Computed values

Task: estimate the DFT (PBE) result for a Cl substitutional on Te (site 3 of 4) in ordered HgS0.2Te0.8 (R3m) (with 8.33% chlorine).
Answer: unit cell dimension a 4.632 Å, lattice parameter c 56.66 Å, average nearest-neighbor distance at the 4-coordinate dopant site 3.059 Å and volume change per atom 0.755 %

Task: estimate the DFT (PBE) result for a Sb substitutional on Se in CdZn3S3Se (Cm) (at a (001) biaxial strain of +1.6% (ordered structure's axes), site fraction 1/4).
Answer: unit cell dimension a 14.84 Å, unit-cell parameter b 4.034 Å, lattice parameter c 6.906 Å, average nearest-neighbor distance at the 4-coordinate dopant site 2.618 Å and volume change per atom 1.189 %

Task: estimate the DFT (PBE) result for Zr substituting for Ti in TiCuAl4 (P4/nmm) (1 in 4).
Answer: unit cell dimension a 4.021 Å, lattice parameter c 13.79 Å, average nearest-neighbor distance at the 8-coordinate dopant site 2.877 Å and volume change per atom 1.707 %

Q: What does DFT (PBE) give for CrFeCoSi (chromium iron cobalt silicide) (F-43m) (remark: doubtful)?
A: The unit cell dimension a is 5.642 Å, the ρ is 7.205 g/cm³, the mean nearest-neighbour (NN) spacing is 2.443 Å and the minimum nearest-neighbour distance is 2.443 Å.

Task: estimate the DFT (PBE) result for ordered InP0.5As0.5 (P1).
Answer: unit cell dimension a 4.278 Å, unit-cell parameter b 7.436 Å and lattice parameter c 11.33 Å

Q: What does PBE+D3(BJ) give for ordered MoSe1.5Te0.5 (Cm)?
A: The unit cell dimension a is 26.66 Å, the unit-cell parameter b is 3.328 Å, the lattice parameter c is 5.754 Å, the ρ is 7.411 g/cm³, the mean nearest-neighbour (NN) spacing is 2.556 Å and the lattice parameter β (conventional cell) is 102.3 °.

Q: What does DFT (PBE) give for Al substituting for Sn in CdSnF6 (R-3) (1 in 4)?
A: The unit cell dimension a is 5.504 Å, the lattice parameter c is 14.61 Å, the average nearest-neighbor distance at the 6-coordinate dopant site is 1.836 Å and the volume change per atom is -3.153 %.

Task: estimate the DFT-LDA result for NiAuSn8 (C222).
Answer: unit cell dimension a 6.336 Å, unit-cell parameter b 11.34 Å, lattice parameter c 6.366 Å, ρ 8.754 g/cm³, mean nearest-neighbour (NN) spacing 2.687 Å and minimum nearest-neighbour distance 2.668 Å

Q: What does DFT (PBE) give for Sb substituting for Te (next to 2 Cd, 1 Mg and 1 Zn) in Mg2Cd4ZnHgTe8 (Imm2) (12.5% Sb)?
A: The unit cell dimension a is 9.279 Å, the unit-cell parameter b is 9.189 Å, the lattice parameter c is 13.08 Å, the average nearest-neighbor distance at the 4-coordinate dopant site is 2.771 Å and the volume change per atom is -0.294 %.

Task: estimate the DFT (PBE) result for intermetallic HfZrTi2W8 (P3m1).
Answer: unit cell dimension a 5.383 Å and lattice parameter c 8.613 Å

Task: estimate the DFT (r2SCAN) result for a Ge substitutional on Sb (next to 4 Al) in GaAl3PSb2As (Pm) (site fraction 1/8).
Answer: unit cell dimension a 6.810 Å, unit-cell parameter b 4.075 Å, lattice parameter c 7.161 Å, average nearest-neighbor distance at the 4-coordinate dopant site 2.470 Å and volume change per atom -1.447 %

Q: What does DFT (PBE) give for chalcopyrite CuInS2 (I-42d)?
A: The unit cell dimension a is 5.578 Å, the lattice parameter c is 11.24 Å, the ρ is 4.607 g/cm³, the mean nearest-neighbour (NN) spacing is 2.378 Å and the minimum nearest-neighbour distance is 2.331 Å.
Measurements on it find a = 5.51, c = 11.06 Å (experimental value quoted from Hahn et al.) and a density of 4.75 g/cm³ (chalcopyrite).

Task: estimate the DFT (PBEsol) result for Ge substituting for Si (next to 2 Mo, 5 Si and 3 W) in WMoSi4 (P21/m) (1 in 16).
Answer: unit cell dimension a 4.529 Å, unit-cell parameter b 4.534 Å, lattice parameter c 7.850 Å, average nearest-neighbor distance at the 10-coordinate dopant site 2.640 Å and volume change per atom 0.726 %

Q: What does DFT-LDA give for In6AlAs4Sb3 (Imm2)?
A: The unit cell dimension a is 4.370 Å, the unit-cell parameter b is 4.384 Å and the lattice parameter c is 42.85 Å.

Task: estimate the DFT (r2SCAN) result for β-LiGaO2.
Answer: unit cell dimension a 5.411 Å, unit-cell parameter b 6.355 Å, lattice parameter c 5.008 Å, ρ 4.191 g/cm³, mean nearest-neighbour (NN) spacing 1.879 Å and average distance between Ga and its 4 nearest neighbours 1.857 Å
In the lab, it shows a = 5.406, c = 5.013 Å (on the paper's own axes) and a density of 4.17 g/cm³ (orthorhombic, single crystal).

Task: estimate the DFT (PBE) result for a two-dimensional crystal of TiZrPTe2.
Answer: unit cell dimension a 3.740 Å, unit-cell parameter b 6.498 Å and thickness between the outermost atoms 6.601 Å